First-principles data

According to DFT-r2SCAN, neutral Ga on the Cu site in Ni₃Cu₂Ga in Cmmm (periodic cell with 36 atoms) has a density of states N(E) averaged over approximately E_F ± 0.4 eV of 0.564 states/eV per atom. According to vdW-DF-cx, a neutral La monovacancy in La₂YO₃ in P3̄m1 (24 atoms per supercell, pure elements as reference) (remark: doubtful: it includes the strain energy of another functional's geometry) has a defect formation energy of 2.1 eV. According to DFT-r2SCAN, a Sn substitutional on In (site 2 of 2) in Sc₁₂ZnIn₃ in P4/mmm (1 out of 6) has a density of states N(E) averaged over approximately E_F ± 0.4 eV of 1.394 states/eV per atom. At the r2SCAN+rVV10 level, a neutral Br self-interstitial in PbBrI in R3̄m (24 atoms per supercell, pure elements as reference) shows a defect formation energy of 0.6 eV. At the MACE-MPA-0 (machine-learned potential) level, Pd5Te in Cmmm (remark: without LO-TO splitting) shows a highest optical phonon frequency at Γ of 170 cm^-1. According to DFT-HSE06, a (100)-oriented PtZn₃ surface in I4/mmm (7.6-Å-thick slab) has an E_vac − E_F of 4.2 eV. At the GAM level, a neutral Ni monovacancy (site 2 of 3) in La₂Ni₃P₄ in P4̄m2 (36 atoms per supercell, pure elements as reference) (remark: doubtful: it includes the strain energy of another functional's geometry) shows a defect formation energy of 1.1 eV. According to DFT-PBEsol, a two-dimensional crystal of MoReS₄ has an E_vac − E_VBM of 4.7 eV. According to DFT-HSE06, ordered Zr₀.₇₅Ti₀.₂₅O₂ in Cm has a ρ of 4.436 g cm⁻³, a ⟨d_NN⟩ of 1.946 Å, a unit-cell edge length a of 12.98 Å, a unit-cell parameter b of 3.927 Å, a lattice parameter c of 6.896 Å and an angle β between the conventional lattice vectors a and c of 106.9 deg. At the r2SCAN+D3(BJ) level, Ta3B2 in P4/mbm shows a density of states N(E) averaged over approximately E_F ± 0.4 eV of 0.256 states/eV per atom. According to HSE06+D3, AgSe₂TaO₇ in Cmcm has a unit-cell edge length a of 10.83 Å, a unit-cell parameter b of 7.974 Å, a lattice parameter c of 7.277 Å, a ρ of 5.908 g cm⁻³, a ⟨d_NN⟩ of 1.807 Å and a mean interatomic distance between selenium and its 3 nearest neighbouring atoms of 1.709 Å. Measurements on it find a = 10.792 Å (single crystal, 295 K, single-crystal X-ray diffraction, on the paper's own axes). According to DFT-r2SCAN, the (10-10) surface of Sr2MgNiIn6 in P-3m1 (6.0 Å film) has a ⟨d_NN⟩ of 2.808 Å, a film thickness (nucleus to nucleus) of 4.685 Å and a closest atom–atom distance of 2.568 Å. According to DFT-r2SCAN, Pb₆SbSnS₈ in P1 (closely spaced dopants) (remark: doubtful: it includes the strain energy of another functional's geometry) has an E_int of the pair (< 0 for attraction) of 0.126 eV. At the DFT-PBEsol level, MnFe3Al2B4 in Cm shows a density of states N(E) averaged over approximately E_F ± 0.4 eV of 0.518 states/eV per atom, a spin polarization P close to the Fermi level of 4.44 %, a maximum local spin moment of 1.191 μ_B and a mixing energy relative to Mn₂AlB₂ and Fe₂AlB₂ in the Cmmm structure of 5.785 meV atom⁻¹. According to HISS, YFeF₆ in C2/m has a maximum local spin moment of 4.308 μ_B. According to DFT-r2SCAN, a neutral Pd monovacancy (next to 1 Al, 6 Pd and 7 Sc) in Sc₂Pd₃Al in P3̄m1 (periodic cell with 48 atoms) has a density of states N(E) averaged over approximately E_F ± 0.4 eV of 0.544 states/eV per atom.